First-principles data

Within TASK, palladium diselenide (PdSe₂) (P2₁/c) ((001) plane strained biaxially by +2%) is found to have a calculated E_gap of 0.0 eV. When unstrained PdSe2 (Pbca) is measured, the band gap is 0.4 eV (powder, resistivity).
InAuNiSn (P3m1) ((112̄0) plane strained biaxially by +0.75%) was studied in HSEsol+SOC, where its calculated E_gap equals 0.0 eV.
BaBiO2I (I4mm) was studied in WC, where its calculated E_gap equals 1.7 eV.
wurtzite cadmium(II) oxide was studied in PBE0, where its calculated E_gap equals 1.8 eV. In the lab, CdO (Fm-3m) shows an optical gap of 2.3 eV (undoped).
ordered PtSi₀.₇₅Ge₀.₂₅ (Pm) ([001] axis strained uniaxially by -2%) was studied in PBEsol, where its calculated E_gap equals 0.0 eV.
Within revM11, Mg₅ZnO₆ (P3̄m1) ((0001) plane strained biaxially by +1.5%) is found to have a calculated E_gap of 11.3 eV.
Lu₅In (P4/mmm) was studied in PBEsol, where its calculated E_gap equals 0.0 eV.
Cd₄GeS₅ (I4/mmm) was studied in HSE06, where its calculated E_gap equals 0.0 eV.
Within PBEsol, In₂GaAl₂As₅ (R3m) (pressure: 1 GPa) is found to have a calculated E_gap of 0.2 eV.
Sc2TiRh3 (Cmmm) was studied in PBEsol, where its calculated E_gap equals 0.0 eV.
Within HISS, Mg₆Ga₃Si₂Ge (C2) ((001) plane strained biaxially by -1.6%) is found to have a calculated E_gap of 0.0 eV.
Sn4ZnSe5 (I4) was studied in PBEsol, where its calculated E_gap equals 0.0 eV.